{"formula": "GaAl2Sb3", "sg": "No. 9", "xc": "WC", "computed E_gap [eV]": 0.59}
{"formula": "MgMnGe", "sg": "P4/nmm", "xc": "GGA-PBEsol", "DOS within ~0.2 eV of E_F [states/eV per atom]": 0.535, "electron spin polarization in an energy window around E_F [%]": -16.66, "largest on-site spin moment [μ_B]": 2.024, "measured": "ordered moment = 3.3 μB (powder, for Mn, 2 K, neutron diffraction)"}
{"formula": "potarite (HgPd)", "sg": "No. 123", "xc": "SCAN", "DOS within ~0.4 eV of E_F [states/eV per atom]": 0.287}
{"formula": "MoVTa2O6", "sg": "No. 146", "xc": "GGA-PBEsol", "remark": "doubtful: the cell and its end members may not have kept one structure", "energy of mixing ΔE_mix (reference states: V3MoO6 and Ta3MoO6, both in space group R3) [meV per atom]": -50.75}
{"formula": "Sn3MgO4", "sg": "No. 25", "case": "2D sheet, 1L", "xc": "r2SCAN+D3(BJ)", "cleavage energy [J/m²]": 0.40}
{"formula": "Fe4Co", "sg": "I4/mmm", "case": "(001) surface, 21.1 Å film", "xc": "GGA-PBEsol", "remark": "doubtful", "DOS within ~0.2 eV of E_F [states/eV per atom]": 0.870, "electron spin polarization in an energy window around E_F [%]": -29.91}
{"formula": "ZnCl2", "sg": "I-42d", "case": "(110) surface, 6.2 Å film", "xc": "HSE06@PBE", "computed minimum direct band gap [eV]": 5.352}
{"formula": "(11-20)-oriented Zn4MnSe5 surface", "sg": "No. 160", "case": "d_slab = 4.1 Å", "xc": "r²SCAN", "⟨d_NN⟩ [Å]": 2.382, "slab thickness between the outermost nuclei [Å]": 2.576, "separation of the closest pair of atoms [Å]": 2.368}
{"formula": "CsCl-type AlFe", "xc": "GGA-PBE", "net magnetic moment μ [Bohr magnetons per atom]": 0.36}
{"formula": "(110)-oriented Al4Li9 surface", "sg": "No. 2", "case": "d_slab = 8.7 Å", "xc": "GGA-PBEsol", "remark": "doubtful: it includes the strain energy of another functional's geometry", "surface formation energy [J/m²]": 0.98}
{"formula": "2H-AlP", "case": "Ge substitutional on P, 1 out of 18", "xc": "GGA-PBE", "lattice parameter a [Å]": 3.892, "lattice constant c [Å]": 6.425, "average bond length at the dopant site (4 nearest neighbors) [Å]": 2.464, "atomic volume change ΔΩ/Ω_0 [%]": 0.917}
{"formula": "(110)-oriented AlCoFe2 surface", "sg": "No. 123", "case": "d_slab = 3.8 Å", "xc": "GGA-PBEsol", "DOS within ~0.2 eV of E_F [states/eV per atom]": 0.900, "electron spin polarization in an energy window around E_F [%]": -58.92, "largest on-site spin moment [μ_B]": 2.435}
{"formula": "NiPdSi2", "sg": "No. 31", "xc": "DFT-LDA", "volume per atom [Å^3/atom]": 13.0}
{"formula": "Cu", "sg": "Fm-3m", "case": "Si substituting for Cu, 1 in 27", "xc": "GGA-PBEsol", "DOS within ~0.4 eV of E_F [states/eV per atom]": 0.310}
{"formula": "Al2ScIn3N6", "sg": "No. 157", "case": "Mg substitutional on In, 1 out of 9", "xc": "DFT-LDA", "remark": "doubtful: it includes the strain energy of another functional's geometry", "energy of substitution [eV]": -0.01}
{"formula": "Ca2FeO3Cl", "sg": "P4/nmm", "xc": "r2SCAN+rVV10", "largest on-site spin moment [μ_B]": 3.902, "measured": "ordered moment = 3.89 μB (for Fe, at 4 K, by neutron diffraction, on a powder)"}
{"formula": "Sc2InGaN4", "sg": "P21/m", "case": "(010) surface, 7.9 Å film", "xc": "GGA-PBEsol", "VBM depth below vacuum [eV]": 4.06}
{"formula": "(11-20)-oriented wurtzite InSb surface", "case": "d_slab = 9.2 Å", "xc": "GGA-PBEsol", "computed E_gap [eV]": 1.01, "measured": "bulk InSb (ZnS type, F-43m): band gap = 0.17 eV (298 K)"}
{"formula": "SnHfS2Se2", "sg": "No. 6", "xc": "optB86b-vdW", "remark": "doubtful: it includes the strain energy of another functional's geometry", "heat of formation [eV atom⁻¹]": -0.95}
{"formula": "(100)-oriented GaB2N3 surface", "sg": "No. 44", "case": "d_slab = 5.4 Å", "xc": "GGA-PBEsol", "surface formation energy [J/m²]": 1.79}
{"formula": "MgO", "sg": "No. 123", "xc": "rev-vdW-DF2", "ρ_calc [g/cc]": 2.084, "⟨d_NN⟩ [Å]": 1.992, "average distance between Mg and its 4 nearest neighbours [Å]": 1.992, "measured": "MgO (Fm-3m): density = 3.58 g/cm³ (Irtran 5)"}
{"formula": "ordered Cd0.25Zn0.75O", "sg": "No. 160", "case": "Al substitutional on Zn (site 2 of 3), 1 out of 12", "xc": "SCAN", "remark": "doubtful: it includes the strain energy of another functional's geometry", "energy of substitution [eV]": -3.41}
{"formula": "MoAlB MAB phase", "sg": "Cmcm", "case": "neutral Mo-on-Al antisite, 30-atom cell", "xc": "r²SCAN", "DOS within ~0.4 eV of E_F [states/eV per atom]": 0.340}
{"formula": "(010)-oriented ordered Hf0.5Ti0.5O2 surface", "sg": "No. 7", "case": "d_slab = 15.8 Å", "xc": "optB88-vdW", "VBM depth below vacuum [eV]": 8.24}